Computed values

* intermetallic V2RhNi8 (C2/m, #12): MACE-MPA-0 (machine-learned potential) shear modulus (VRH average) 92.02 GPa, VRH-averaged elastic modulus E 241.2 GPa, Poisson's ratio (Voigt–Reuss–Hill average) 0.311, longitudinal wave speed c_L in a polycrystal 6.163 km/s, transverse elastic wave velocity in the polycrystal 3.229 km/s, Debye temperature derived from elastic moduli 475.9 K
* Ba4MnCuSi6 (Fmm2): PBEsol+DMFT (remark: not the ground state) largest screened d-shell local moment in the paramagnetic phase 3.461 Bohr magnetons, largest instantaneous d-shell magnetic moment 3.586 Bohr magnetons
* LiVRuSi (lithium vanadium ruthenium silicide) (F-43m, #216): SG4 V/N 12 Å3/atom
* Ir4Co (R-3m): MACE-MPA-0 (machine-learned potential) (remark: without LO-TO splitting) highest phonon wavenumber at q = 0 (without LO–TO splitting) 225 cm^-1
* ZrRuCoGe (F-43m): DFT (PBEsol) Debye temperature derived from elastic moduli 336.1 K
* Sc2SiO (R-3m, #166): SevenNet-l3i5 (machine-learned potential) V/N 15 Å3/atom
* L12 Cu3Pd, +1.5% uniaxial strain along [110], other dimensions held: OFR2 (remark: doubtful: the k-mesh, or the interpolation on it, may be too coarse) near-Fermi-level density of states (DOS, window half-width ≈ 0.2 eV) 0.382 states/eV per atom, avg. Fermi velocity v_F 6.887 10⁵ m/s
* Ga2Al4P5As (Cm), +3% biaxial strain in the (001) plane: DFT-LDA calculated lowest direct band-gap energy E_dir 1.640 eV
* beta-cesium lead bromide: HSE06 hybrid DFT CBM effective mass 0.24 m_e
* RuO4 (C2/c): HSE06+D3 calculated lowest direct band-gap energy E_dir 3.928 eV
* silver antimony telluride (Cmmm, #65): vdW-DF3-opt1 (remark: doubtful) avg. Fermi velocity v_F 7.833 10⁵ m/s
* Cr2OSeBr2 (Pmmn, #59), at 1 GPa: r²SCAN+rVV10 net spin moment 1.0 μB/atom
* intermetallic PtCu5In4 (P3m1, #156): DFT (PBEsol) (remark: doubtful) near-Fermi-level density of states (DOS, window half-width ≈ 0.2 eV) 0.418 states/eV per atom
* Sc4Sb2SiP (P-3m1, #164): HSE06 hybrid DFT calculated band gap E_g 0.0 eV
* silver dicyanamide (Pnma, #62), at 4 GPa: PET-MAD-S 1.6 (machine-learned potential) V/N 12 Å3/atom; vs observed: AgC2N3 (Pnma) at ambient pressure: volume = 14.53 Å³/atom (diffraction)
* Y2ScInN4 (yttrium scandium indium nitride) (C2, #5): SCAN0 calculated band gap E_g 2.8 eV
* InAg3P2O8 (C2/m, #12), +3% biaxial strain in the (001) plane: DFT-LDA hole eff. mass (directional harmonic avg.) 2.211 m_e
* intermetallic TiRhPdGa (F-43m, #216), on the lattice of MnRhPdGa: r2SCAN meta-GGA near-Fermi-level density of states (DOS, window half-width ≈ 0.2 eV) 0.772 states/eV per atom, avg. Fermi velocity v_F 2.976 10⁵ m/s, elastic constant C11 188.4 GPa, elastic constant C12 237.2 GPa, elastic constant C44 86.76 GPa
* intermetallic AgAl (Pm-3m, #221): DFT-LDA ΔE_f 0.0 eV per atom
* ZrTi3Si2 (zirconium titanium silicide) (Fmm2, #42): DFT (PBEsol) (remark: doubtful: the average over energy may be far from the value at the Fermi level itself, and can even change the other way) near-Fermi-level density of states (DOS, window half-width ≈ 0.2 eV) 0.585 states/eV per atom
* laitakarite (Bi4Se3) (R-3m): r²SCAN+D3(BJ)-ATM calculated band gap E_g 0.0 eV
* Ga2ZnGeO6 (P4/mmm, #123): DFT (PBEsol) near-Fermi-level density of states (DOS, window half-width ≈ 0.2 eV) 0.383 states/eV per atom
* Mn3Al2Ge (manganese aluminum germanide) (Cmmm, #65): r2SCAN meta-GGA net spin moment 1.3 μB/atom
* Ti10B5CSi4 (Pm, #6), +1% uniaxial strain along [100], other dimensions held: r²SCAN+D3(BJ) near-Fermi-level density of states (DOS, window half-width ≈ 0.4 eV) 0.435 states/eV per atom, strain-induced change in total energy 0.894 meV atom⁻¹, uniaxial stress (tension positive) 2.414 GPa
* LiCrTe2 (lithium chromium telluride) (P-3m1, #164), spins up-up-down: mTASK (remark: doubtful: the gap is so narrow that the bands may be crossed or inverted) calculated band gap E_g 0.1 eV
* CuHg2GaS4 (copper mercury gallium sulfide) (Ama2, #40): r2SCAN meta-GGA mass density 6.249 g/cc, average distance from each atom to its closest neighbor 2.356 Å, a-axis length 7.939 Å, unit cell dimension b 8.058 Å, c-axis length 11.01 Å
* CH7P7O4 (Pc, #7): r²SCAN+D3(BJ)-ATM V/N 15 Å3/atom
* BeSe2 (beryllium selenide) (Pnnm, #58), at 2 GPa: SCAN calculated band gap E_g 0.6 eV
* C6H3I3 (P2_12_12_1, #19), at 3 GPa: rVV10 V/N 16 Å3/atom; vs observed: C6H3I3 (P212121) at ambient pressure: volume = 18.62 Å³/atom (161 K, diffraction)
* Mg2Pt4B (magnesium platinum boride) (Cmmm, #65), at 9 GPa: r2SCAN meta-GGA near-Fermi-level density of states (DOS, window half-width ≈ 0.2 eV) 0.274 states/eV per atom
* HfTiZr2Se2Te6 (P1): r²SCAN+D3(BJ) a-axis length 7.653 Å, unit cell dimension b 7.676 Å, c-axis length 7.755 Å, mass density 6.423 g/cc, average distance from each atom to its closest neighbor 2.723 Å
* CdHgV2O6 (P1), P1 order with 50% unlike pairs: HSE12s calculated band gap E_g 2.6 eV